Computed values

HfCe3O8 (space group Pm-3m, No. 221) by DFT (r2SCAN) (remark: doubtful: the cell and its end members may not have kept one structure) → energy of mixing from CeO2 and HfO2 in the Fm-3m structure 47.58 meV/atom
Sn4S3Se2Te3 (space group Pm, No. 6), Br_Se (site 1 of 2), site fraction 1/4 by DFT (r2SCAN) → density of states within about 0.4 eV of the Fermi level 0.220 states/eV per atom
rock-salt lanthanum monoselenide, (001) surface plane, thickness t = 9.2 Å by BLYP → work function 1.83 eV
NiBe (space group Pm-3m, No. 221), (110) surface plane, thickness t = 11.0 Å by SevenNet-l3i5 (machine-learned potential) → surface energy 2.21 J/m2
PbSnMg6O2 (space group I4/mmm, No. 139), S_O, site fraction 1/6 by DFT (PBE) → lattice constant a 6.347 Å, lattice constant c 8.948 Å, mean distance from the doped site to its 6 nearest neighbours 2.463 Å, change in volume per atom 5.493 %
AlCo3 (space group Pm-3m) by DFT (PBEsol) (remark: doubtful) → volume 11.0 Å³/atom
BiSbSeTe2 (space group R3m, No. 160), atomically thin sheet, 1L by PBE+D3(BJ) (remark: doubtful) → electron affinity 4.38 eV
Mo2Co2Ni (space group I4/mmm) by DFT (PBEsol) → energy of formation 0.11 eV/atom
Zn5Cd2O7 (space group R3m, No. 160), N_O (site 5 of 7), dopant: N, 14.3% by DFT-LDA → calculated gap between filled and empty levels 0.000 eV
In4AgNi3Co3Pd (space group Pm, No. 6) by DFT-LDA (remark: doubtful: it includes the strain energy of another functional's geometry) → energy of formation 0.20 eV/atom
tin (Sn) (space group P63/mmc, No. 194) by DFT (PBE) → volume 36.7 Å³/atom; vs lab value: Sn (I41/amd): volume 27.05 Å³/atom (diffraction)
HgCd5S3Te2Se (space group Pm, No. 6) by Stillinger-Weber (force field) → bulk modulus 53 GPa